DFT results

According to HSE, trigonal CdTc₂O₆S₂ (P-3m1) has a computed least direct gap of 2.69 eV.
At the HSE level, monoclinic Ca₂(CN₂)F₂ (C2/m) shows a computed least direct gap of 5.49 eV, a density of 2.30 g/cm³ and an energy above competing phases of 61 meV/atom.
According to HSE, tetragonal KInTe₂ (I-4m2) has a computed least direct gap of 1.66 eV.
At the HSE level, KTlBi2S4 (Imma) shows a computed least direct gap of 0.59 eV.
According to HSE, orthorhombic Cs₂TiOF₄ (Pna2₁) has a computed least direct gap of 6.50 eV.
According to r2SCAN+rVV10, orthorhombic NaAlF₄ (Cmcm) has a computed least direct gap of 7.67 eV.
At the HSE level, triclinic Bi₄GaB₁₁S₂₄ (P1) shows a computed least direct gap of 3.17 eV and a computed band gap with spin-orbit coupling of 2.64 eV.
According to HSE, trigonal Cs₂PoF₆ (P-3m1) has a computed least direct gap of 6.09 eV.
At the r²SCAN level, Ag3PS4 (Pmn21) shows a computed least direct gap of 1.52 eV. As measured, it has an optical gap of 2.43 eV (at room temperature, by diffuse reflectance).
According to HSE, monoclinic LiGeSbTe₃ (Cm) has a computed least direct gap of 0.39 eV.
At the HSE level, rhombohedral Lu₃In₃SiF₂₂ (R-3) shows a computed least direct gap of 7.60 eV.
At the HSE level, monoclinic GaAsO₄ (P2₁/c) shows a computed least direct gap of 3.21 eV.
At the HSE level, antifluorite Li2Te (Fm-3m) shows a computed least direct gap of 4.04 eV, a density of 3.45 g/cm³ and an energy above competing phases of -241 meV/atom. When Li2Te (Fm-3m) is measured, the density is 3.39 g/cm³ (fluorite, X-ray).
According to HSE, triclinic RbWOCl₅ (P1) has a computed least direct gap of 2.50 eV.
At the r2SCAN+rVV10 level, tetragonal Na₂TlAlTe₄ (I-42m) shows a computed least direct gap of 0.55 eV.
At the HSE level, trigonal Sc₂TeO₆ (P-31m) shows a computed least direct gap of 4.11 eV.
According to HSE, trigonal BaAl₂Si₂O₈ (P-3) has a computed least direct gap of 6.88 eV.
According to HSE, trigonal YbCd₂P₂ (P-3m1) has a computed least direct gap of 1.06 eV.
According to HSE, tetragonal KAuI₂ (I4/mcm) has a computed least direct gap of 3.94 eV and a computed band gap with spin-orbit coupling of 3.55 eV.
At the HSE level, monoclinic RbTl₂BS₃ (P2₁/m) shows a computed least direct gap of 2.17 eV and a computed band gap with spin-orbit coupling of 1.93 eV.
At the HSE level, Ba2NF (R-3m) shows a computed least direct gap of 1.86 eV.
According to HSE, trigonal NaZn₃ScS₅ (P-3m1) has a computed least direct gap of 3.43 eV.
According to HSE, orthorhombic Cs₂SnBiAs (Ima2) has a computed least direct gap of 1.32 eV.
According to r2SCAN+rVV10, hexagonal Ba₂SrCl₆ (P-62m) has a computed least direct gap of 4.82 eV.
According to r²SCAN, tetragonal Cu₂HgSiS₄ (I-4) has a computed least direct gap of 1.07 eV.
At the HSE level, rhombohedral InGeSe (R-3m) shows a computed least direct gap of 0.75 eV.
According to HSE, orthorhombic LiCu₄Br₅ (Imm2) has a computed least direct gap of 2.55 eV.
At the HSE level, tetragonal NaCaAs (P4/nmm) shows a computed least direct gap of 1.92 eV.
According to r²SCAN, LiBeAs (P4/nmm) has a computed least direct gap of 1.76 eV.
According to HSE, monoclinic RbNaSiO₃ (P2₁) has a computed least direct gap of 5.81 eV.
At the HSE level, orthorhombic Y₂UO₆ (Immm) shows a computed least direct gap of 3.21 eV.
According to HSE, monoclinic WOBr₂Cl₂ (C2/m) has a computed least direct gap of 1.92 eV.